First-principles data

YScInN<sub>3</sub> (P3m1, no. 156), +1.2% shear strain between [11-20] and [0001]; HSEsol; calculated E<sub>gap</sub>: 2.17 eV
w-BN, +1% uniaxial strain along [0001]; PBEsol; static dielectric constant ε<sub>0</sub>: 6.9 [measured: unstrained BN (cubic): static permittivity = 7.1 (polycrystal, 298 K, hot-pressed compact of crystallites, infrared reflectivity oscillator analysis)]
CoNi<sub>2</sub>Si<sub>6</sub> (P-3m1, no. 164), -3% biaxial strain in the (0001) plane; PBEsol; a-axis length: 3.651 Å; c-axis lattice parameter: 9.500 Å; ρ: 5.221 g/cm^3; average nearest-neighbor distance: 2.262 Å; shortest Co–neighbor distance in the first coordination shell: 2.252 Å; longest Co bond length in the first coordination shell: 2.278 Å
W<sub>3</sub>TaS<sub>4</sub>Se<sub>4</sub> (P3m1, no. 156); PBE+D3(BJ) (remark: doubtful); density of states N(E) averaged over approximately E<sub>F</sub> ± 0.4 eV: 0.195 states/eV per atom
zinc blende GaN (F-43m, no. 216), +2.4% biaxial strain in the (110) plane; HSE06@PBE; calculated E<sub>gap</sub>: 2.57 eV [measured: unstrained GaN (zincblende, F-43m): band gap = 3.3 eV (0 K, direct)]
K2PO3F (Pnma), +2.4% uniaxial strain along [100]; r2SCAN; m<sub>e</sub>*: 0.53 m_0
ScInGa<sub>2</sub>O<sub>6</sub> (P-3m1, no. 164), +3% shear strain between [0001] and [1-100]; LDA; m<sub>h</sub>* (harmonic average over directions): 1.932 m_0
ordered YSc<sub>0.5</sub>In<sub>0.5</sub>N<sub>2</sub> (Cm, no. 8), -2.25% uniaxial strain along [100]; PBE; calculated E<sub>gap</sub>: 0.97 eV
GeCSi<sub>6</sub> (Cm, no. 8), -1.2% biaxial strain in the (100) plane; PET-MAD-S 1.6 (machine-learned potential); energy difference ΔE with respect to the unstrained lattice: 3.424 meV atom⁻¹; average of the two in-plane principal stresses (tension taken as positive): -2.556 GPa
Ni<sub>2</sub>Co<sub>5</sub>Pt<sub>3</sub> (P3m1, no. 156); PW91; magnetic moment per atom: 1.06 μ_B/atom
AgAu<sub>3</sub>C<sub>8</sub> (Amm2, no. 38); rev-vdW-DF2; ρ: 8.582 g/cm^3; average nearest-neighbor distance: 1.937 Å; a-axis length: 8.039 Å; cell parameter along the b axis: 3.338 Å; c-axis lattice parameter: 11.46 Å; avg. 1NN shell distance (C site): 2.034 Å
AgTl (P4/mmm, no. 123), on the lattice of AgCd; r2SCAN (remark: doubtful: it relaxed to a cell whose proportions differ from the given one's by over 8%); density of states N(E) averaged over approximately E<sub>F</sub> ± 0.2 eV: 0.311 states/eV per atom; average electron speed at the Fermi level: 12.71 10⁵ m/s
MgAl<sub>2</sub>O<sub>4</sub> (R3m, no. 160); SevenNet-0 (machine-learned potential); average volume per atom: 9.7 Å3/atom [measured: MgAl2O4 (Fd-3m): volume = 9.42 Å³/atom (diffraction)]
ordered Rb<sub>0.5</sub>Li<sub>0.5</sub>Au (P4/mmm, no. 123); BLYP; lowest zone-centre optic mode frequency (negative when imaginary): 41.57 1/cm
GeSSe, two-dimensional crystal; LAK; calculated E<sub>gap</sub>: 0.46 eV
InAl<sub>2</sub>P<sub>2</sub>Sb (P3m1, no. 156); r²SCAN+D3(BJ)-ATM; formation energy per atom: -0.41 eV/atom
ZrSnSe4 (P2/m), +3% biaxial strain in the (100) plane; PBE+D3(BJ); longest Se bond length in the first coordination shell: 2.828 Å; strain perpendicular to the (100) plane: -2.769 %
MoWO<sub>5</sub> (Amm2, no. 38); PET-OMat-S (machine-learned potential) (remark: without LO-TO splitting); top zone-centre optical mode: 838 1/cm
wurtzite AlSb, +1% biaxial strain in the (11-20) plane; PBEsol (remark: without LO-TO splitting); top zone-centre optical mode: 314 1/cm [measured: unstrained AlSb (F-43m): highest zone-centre phonon = 319 cm⁻¹ (infrared reststrahlen reflectivity)]
Ti<sub>3</sub>Co<sub>3</sub>Si<sub>2</sub>Ge (P-6, no. 174), +1% biaxial strain in the (0001) plane; PBE; density of states N(E) averaged over approximately E<sub>F</sub> ± 0.2 eV: 0.836 states/eV per atom; DOS spin polarization near E<sub>F</sub>: 7.74 %; largest local magnetic moment (spin contribution): 0.256 μB; energy difference ΔE with respect to the unstrained lattice: 1.907 meV atom⁻¹; average of the two in-plane principal stresses (tension taken as positive): 2.150 GPa
WN (P63mc), at 8 GPa; PBE; ρ: 14.23 g/cm^3; average nearest-neighbor distance: 1.986 Å; shortest interatomic distance involving W: 1.986 Å [measured: WN (phase not stated) at ambient pressure: density = 15940 kg/m³]
R8 Ge; PBEsol; lowest zone-centre optic mode frequency (negative when imaginary): 53.53 1/cm
ordered ZnS<sub>0.5</sub>Te<sub>0.5</sub> (Cm, no. 8); SevenNet-0 (machine-learned potential); formation energy per atom: -0.59 eV/atom
SrPbSnTiO<sub>6</sub> (I-4, no. 82), -1.5% biaxial strain in the (100) plane; LDA; energy difference ΔE with respect to the unstrained lattice: 6.279 meV atom⁻¹; average of the two in-plane principal stresses (tension taken as positive): -5.399 GPa
BaAl<sub>2</sub>HfO<sub>6</sub> (P4/mmm, no. 123); PBEsol; a-axis length: 3.731 Å; c-axis lattice parameter: 7.433 Å; ρ: 7.475 g/cm^3; average nearest-neighbor distance: 1.991 Å; shortest Ba–neighbor distance in the first coordination shell: 2.638 Å; longest Ba bond length in the first coordination shell: 2.843 Å
LaRh<sub>3</sub> (R-3m, no. 166); PBEsol; a-axis length: 5.274 Å; c-axis lattice parameter: 26.31 Å; ρ: 10.55 g/cm^3; average nearest-neighbor distance: 2.726 Å; shortest La–neighbor distance in the first coordination shell: 3.045 Å; longest La bond length in the first coordination shell: 3.652 Å [measured: a = 5.326, c = 26.46 Å (PuNi3 type, high-temperature form, X-ray diffraction)]
hcp La (P63/mmc); PET-OMat-S (machine-learned potential); average volume per atom: 37.6 Å3/atom [measured: La (Fm-3m): volume = 37.30 Å³/atom (diffraction)]
Na<sub>3</sub>ScF<sub>2</sub>Cl<sub>4</sub> (I4/mmm, no. 139); PBE (remark: doubtful); m<sub>h</sub>* (harmonic average over directions): 3.516 m_0
Mg<sub>2</sub>ZnO<sub>3</sub> (P3m1, no. 156), -1.6% biaxial strain in the (0001) plane; r2SCAN; a-axis length: 3.215 Å; c-axis lattice parameter: 15.59 Å; ρ: 3.854 g/cm^3; average nearest-neighbor distance: 1.959 Å; shortest Zn–neighbor distance in the first coordination shell: 1.971 Å; longest Zn bond length in the first coordination shell: 1.980 Å
BaTiO<sub>3</sub> (Amm2, no. 38); MACE-MPA-0 (machine-learned potential); average volume per atom: 13.5 Å3/atom [measured: volume = 12.85 Å³/atom (diffraction)]
WMoS2Se2 (Pm); LDA; m<sub>h</sub>* (harmonic average over directions): 0.809 m_0
VWO<sub>5</sub> (Pmn2<sub>1</sub>, no. 31); WC; density of states N(E) averaged over approximately E<sub>F</sub> ± 0.4 eV: 0.149 states/eV per atom; DOS spin polarization near E<sub>F</sub>: 39.91 %; largest local magnetic moment (spin contribution): 0.783 μB